First-principles data

formula, symmetry, method, r2SCAN electronic dielectric constant, experiment
GeO2, I41/amd, r²SCAN, 3.71, GeO2 (P42/mnm): electronic permittivity 4.4 (along c)